PbLa2Se4 (I-42d) by HSE06 => formation energy from the elements -1.79 eV atom⁻¹
tetragonal NiRhH2 (nickel rhodium hydride) (I4_1/amd) by PBEsol (remark: the magnetic order is undecided) => total magnetic moment per atom 0.15 Bohr magnetons per atom
tetragonal RhAsO4 (I4_1md) by r²SCAN => formation energy from the elements -1.11 eV atom⁻¹
Cs3ZnH5 (I4/mcm) by HSE06 => calculated minimum vertical gap between the valence and conduction bands 3.62 eV
orthorhombic Y-Co-Sn compound YCoSn (Pnma) by r²SCAN => electron group velocity at the Fermi surface 1.92 10⁵ m/s
trigonal LuTiNbO6 (lutetium titanium niobium oxide) (P3) by r²SCAN => mean atomic volume 12.1 Å3/atom
tetragonal YSbSe (P4/nmm) by r²SCAN => average 700–1350 nm optical absorption per particle volume for a small spherical nanoparticle in water 6.3 μm² per μm³, average 400–700 nm optical absorption per particle volume for a small spherical nanoparticle in water 18.8 μm² per μm³
orthorhombic CaPtN (calcium platinum nitride) (Pmmm) by r2SCAN+rVV10 => solar absorption efficiency of a flat surface 46 %, negative of the ratio of the real to the imaginary part of the permittivity at 633 nm 0.12, optical reflectance for 633 nm light 46 %, polarization-dependent reflectance difference (633 nm) 67 points
cubic perovskite CsSnCl3 by an independent-particle absorption spectrum (r2SCAN+rVV10, shifted to HSE06's gap) => theoretical maximum solar cell efficiency for a film 100 nm thick 21.8 %, birefringence value (Δn) at λ = 589 nm 0.000, n(589 nm) 2.40, calculated absorption onset relative to the band gap 0.03 eV
hexagonal Mg-Pt compound Mg3Pt (P6_3/mmc) by r²SCAN => calculated band gap 0.00 eV
rhombohedral Cu2MnSb (copper manganese antimonide) (R-3m) by r²SCAN => density 7.93 g/cc, E_hull (compound itself excluded from the hull) 270 meV atom⁻¹, atomisation energy per atom 3.24 eV atom⁻¹, D(EF) 0.39 per eV per atom
tetragonal CsNaCdSe2 (cesium sodium cadmium selenide) (I-4m2) by r2SCAN+rVV10 => mean atomic volume 30.0 Å3/atom
tetragonal Y-Co-Ga compound YCoGa5 (P4/mmm) by r²SCAN => formation energy from the elements -0.45 eV atom⁻¹
tetragonal Ga2TeS2 (I4_1md) by r2SCAN+rVV10 => lowest zone-center optical phonon frequency 55 cm^-1, wavenumber of the highest vibrational mode at the Brillouin zone center with TO–LO splitting 392 cm^-1, mean wavenumber of the polar vibrational modes 133 cm^-1
Li2ThCl6 (P-31m) by r²SCAN => density 3.48 g/cc, E_hull (compound itself excluded from the hull) 27 meV atom⁻¹, atomisation energy per atom 4.17 eV atom⁻¹
hexagonal HfNbHS4 (P6_3/mmc) by HSE06 => calculated minimum vertical gap between the valence and conduction bands 2.11 eV
Hg3SiSe2F6 (P-3m1) by r2SCAN+D4 => density 6.93 g/cc
hexagonal Na2O2 (sodium oxide) (P-62m) by HSE06 => static dielectric constant ε0 5.8
tetragonal CdInGaTe4 (cadmium indium gallium telluride) (I-4) by at 0 K, r2SCAN+rVV10 => largest clamped electro-optic coefficient 6.60 pm/V, maximum clamped electro-optic figure of merit n³r 170.3 pm/V, maximum clamped n³r/ε (ε along the applied field) 14.66 pm/V
cubic MgTe3 (magnesium telluride) (Im-3m) by r²SCAN => density 5.67 g/cc, E_hull (compound itself excluded from the hull) 139 meV atom⁻¹, atomisation energy per atom 2.53 eV atom⁻¹, D(EF) 0.29 per eV per atom
rhombohedral Ni2SbTe2 (R3m) by r2SCAN+rVV10 => density 7.59 g/cc, E_hull (compound itself excluded from the hull) 232 meV atom⁻¹, atomisation energy per atom 3.58 eV atom⁻¹, D(EF) 0.71 per eV per atom
rhombohedral NaBaH3 (sodium barium hydride) (R-3c) by G0W0 from r2SCAN => smallest vertical quasi-particle gap at the G₀W₀ level with an r²SCAN reference 4.97 eV, lowest direct bandgap relative to the fundamental bandgap (one-shot GW from r2SCAN) 0.03 eV
orthorhombic RbY(SeO3)2 (Pnma) by r²SCAN => mean atomic volume 17.6 Å3/atom [experiment: volume = 17.33 Å³/atom (298 K, diffraction)]
CsB(OH)4 (P4212), no spin by r²SCAN => density 3.23 g/cc, atomisation energy per atom 4.39 eV atom⁻¹
orthorhombic CaGaAlO4 (calcium gallium aluminum oxide) (Imma) by HSE06 => total magnetic moment per atom 0.00 Bohr magnetons per atom
monoclinic Na2TeO3 (Cm) by GW (G0W0 from r2SCAN) => calculated band gap 5.05 eV
orthorhombic KNa2BP2 (Pnnm) by DD-RSH-CAM => calculated band gap 3.39 eV
cubic LiPaF6 (lithium protactinium fluoride) (Fm-3m) by HSE06 => calculated minimum vertical gap between the valence and conduction bands 6.87 eV
orthorhombic NaLi4Sb4 (sodium lithium antimonide) (Immm) by r2SCAN+rVV10 => total magnetic moment per atom 0.00 Bohr magnetons per atom
LiI3 (P42/m) by r2SCAN+D4, averaged at 300 K => average effective mass of holes 1.51 mₑ
monoclinic BaSn2Te2S (Pm) by r²SCAN => density 5.46 g/cc, E_hull (compound itself excluded from the hull) 35 meV atom⁻¹, atomisation energy per atom 3.63 eV atom⁻¹
tetragonal Cs2CaSnS4 (cesium calcium tin sulfide) (I-42m) by r²SCAN => calculated minimum vertical gap between the valence and conduction bands 2.93 eV